First-principles data

MgCd₄Hg₃S₈ (P3m1, no. 156)
functional: r2SCAN
me*: 0.11 m₀

RbNa₂TaSe₄ (I4̄2m, no. 121)
functional: N12
volume: 31.7 Å³ per atom

Ga₂AlN₂Sb (Cm, no. 8)
functional: PET-OMAD-S (machine-learned potential)
Hill-averaged shear modulus GH: 46.67 GPa
aggregate Young's modulus Y (VRH): 119.8 GPa
Hill-averaged Poisson ratio: 0.283
longitudinal acoustic velocity (polycrystalline average): 5.187 km s⁻¹
vt (polycrystal): 2.854 km s⁻¹
Debye temperature derived from elastic moduli: 381.7 K

CdAlSbSe (R3m, no. 160)
functional: HSE06
E_f: -0.55 eV atom⁻¹

InAl₃P₂As₂ (Amm2, no. 38)
functional: PET-OMat-S (machine-learned potential)
lattice thermal conductivity at room temperature, averaged over x, y and z: 21.83 W/m·K
isotopically pure lattice thermal conductivity κ_pure at room temperature, averaged over x, y and z: 21.86 W/m·K

GeSn2SiO8 (Cmm2)
functional: HSE06
calculated band gap Eg: 3.43 eV

AgCuF₆ (R3̄, no. 148)
functional: SevenNet-0 (machine-learned potential)
lowest zone-center optical phonon frequency (negative if imaginary): 51.32 cm^-1

Cu₂AlBS₄ (I4̄, no. 82), +0.8% (001) biaxial strain
functional: HISS
lowest zone-center optical phonon frequency (negative if imaginary): 88.55 cm^-1

LaCuO₃ (R3̄c, no. 167), -1.2% [112̄0] uniaxial strain
functional: MS2
density of states N(E) averaged over approximately EF ± 0.2 eV: 0.255 states/eV per atom

orthorhombic Cu₂GeSe₃
functional: HSE06
volume: 21.9 Å³ per atom
measured: Cu2GeSe3 (Cc): volume 21.48 Å³/atom (293 K, diffraction)

SiC (Imm2), +3% biaxial strain in the (001) plane
functional: PBEsol
remark: doubtful: the gap is so narrow that the bands may be crossed or inverted
calculated band gap Eg: 0.06 eV
measured: unstrained SiC (6H, P63mc): band gap 3.05 eV (approximate)

Cd4S2SeTe (R3m), -0.75% uniaxial strain along [1-100]
functional: Stillinger-Weber (force field)
volume: 27.5 Å³ per atom

SrInGeH (P3m1, no. 156)
functional: PBEsol
remark: doubtful
εs: 25.8

Bf-TiB
functional: HSE06
volume: 10.4 Å³ per atom
measured: TiB (Pnma): volume 10.67 Å³/atom (diffraction)

Nb₃Mo₂WB₆ (C2, no. 5)
functional: r2SCAN
crystal density: 9.194 g/cm^3
nearest-neighbor distance averaged over all atoms: 2.111 Å
length of lattice vector a: 7.028 Å
cell length b: 8.596 Å
cell parameter along the c axis: 4.490 Å
conventional unit-cell parameter β: 106.7 degrees

CoCuAl4 (R-3m)
functional: MACE-MPA-0 (machine-learned potential)
bulk elastic modulus: 98 GPa